Calculated properties

Compound	Symmetry	Case	Method	Result	lab value
tetragonal TiPt₈	I4/mmm	-	r²SCAN	ΔH_f -0.49 eV atom⁻¹	-
cubic Sn₃GeAs₄	Pm-3m	-	r²SCAN	cell volume per atom 22.8 Å³/atom	-
SrAuSb	P63/mmc	-	r²SCAN	cell volume per atom 28.3 Å³/atom	volume = 27.40 Å³/atom (diffraction)
tetragonal CuPd₄O₅	P4₂/m	gap: HSE06, wavelength: 365, period: 100, width: 30, height: 150	r2SCAN+U, with independent particles	thin-film refractive index (n) at λ = 365 nm 2.26; k_film(365 nm) 1.70	-
LiBe2BO4	I-4	-	r²SCAN	ρ_calc 3.00 g/cm3; formation energy ΔE_cp relative to the most competing phases 90 meV/atom; atomisation energy per atom 6.02 eV atom⁻¹	-
cubic BaSrBiZnO₆	F-43m	-	r2SCAN, from the Fermi surface	average Drude plasma frequency 2.56 eV	-
AlC2N	R3m	-	HSE06	ΔH_f 0.08 eV atom⁻¹	-
BaNb3O8	Amm2	-	r2SCAN, from the optical spectrum	ħω_p (Drude) 2.42 eV	-
tetragonal CaMnB₄(111) slab	P4/mmm	-	r²SCAN	work function 4.10 eV	-
rhombohedral Li₃Y₁₃O₁₀N₆	R-3m	-	r²SCAN	calculated energy band gap 0.00 eV	-
orthorhombic HfWRe₂N₆(100) slab	Amm2	-	r²SCAN	work function 3.24 eV	-
Cr2MoCN2	P63/mmc	-	r²SCAN	net spin moment 0.00 Bohr magnetons per atom	-